Calculated properties

Ni4 Si6 Y2 Zr1 (I4/mmm)
functional: GGA-PBE
average volume per atom: 16.2 Å³ per atom

Sc2GeSi (Amm2)
functional: GGA-PBEsol
lattice parameter along the a axis: 3.687 angstrom
cell parameter along the b axis: 3.964 angstrom
lattice parameter c: 9.913 angstrom
density ρ: 4.370 g/cm3
average nearest-neighbor distance ⟨d$_{NN}$⟩: 2.623 angstrom
distance from scandium to the closest atom in its first coordination shell: 2.728 angstrom

Cr4 F2 O9 Sr2 (C2/m)
functional: PBE+U
net magnetic moment μ: 0.47 μ_B/atom

Cd1 Mg1 O4 Zn2 (P3m1)
functional: GGA-PBEsol
average volume per atom: 12.9 Å³ per atom

Ge2 O6 Ti1 Zr1 (I4mm), under 5 GPa pressure
functional: GGA-PBE
theoretical direct gap E$_g$,dir: 2.364 eV

Ta2WC3 (P-3m1)
functional: MS2
density of electronic states g(E) within roughly 0.2 eV on either side of the Fermi level: 0.367 states/eV per atom

Cd3 Si1 Te1 (Pmmm)
functional: revTPSS
remark: doubtful
density of electronic states g(E) within roughly 0.2 eV on either side of the Fermi level: 0.295 states/eV per atom

CdMgTe2 (P3m1)
functional: PW91
average volume per atom: 35.8 Å³ per atom

Hf1 O6 Sn1 Sr2 (C2/m), under 8 GPa pressure
functional: GGA-PBEsol
longest O–neighbour distance in the first coordination sphere: 2.035 angstrom
dilatation ΔV/V: -4.364 %

Br1 Cl2 Rb3 (P$\bar{3}$m1)
functional: r2SCAN meta-GGA
effective mass of electrons: 0.36 m₀

Nb1 O8 Si2 Zr1 (Amm2), under 1.5 GPa pressure
functional: GGA-PBEsol
lattice parameter along the a axis: 3.627 angstrom
cell parameter along the b axis: 5.913 angstrom
lattice parameter c: 11.92 angstrom
density ρ: 4.783 g/cm3
average nearest-neighbor distance ⟨d$_{NN}$⟩: 1.850 angstrom
⟨d⟩ from the Nb site to its 4 NNs: 1.921 angstrom

ordered NiSi$_{0.25}$Ge$_{0.75}$ (Pm), +1% strain applied along the [010] axis
functional: GGA-PBE
density of electronic states g(E) within roughly 0.2 eV on either side of the Fermi level: 0.330 states/eV per atom
uniaxial tensile stress (negative in compression): 0.650 GPa

Al2 Cu1 (I4/mmm)
functional: vdW-DF-C09
average volume per atom: 14.5 Å³ per atom
measured: Al2 Cu1 (I4/mcm): volume = 14.96 Å³/atom (diffraction)

Hf2 N4 Nb1 Ti1 (R3m), +2% biaxial strain in (0001), no Poisson relaxation
functional: GGA-PBE
theoretical E$_g$: 0.00 eV

S2 Zr1, free-standing 2D crystal, uniaxial strain ε$_{xx}$ = +4%, x ∥ shortest lattice vector
functional: HSE06 hybrid DFT
theoretical direct gap E$_g$,dir: 2.360 eV

Re1 S1 Se1 (R3m)
functional: GGA-PBE
remark: doubtful: it includes the strain energy of another functional's geometry
heat of formation: -0.18 eV/atom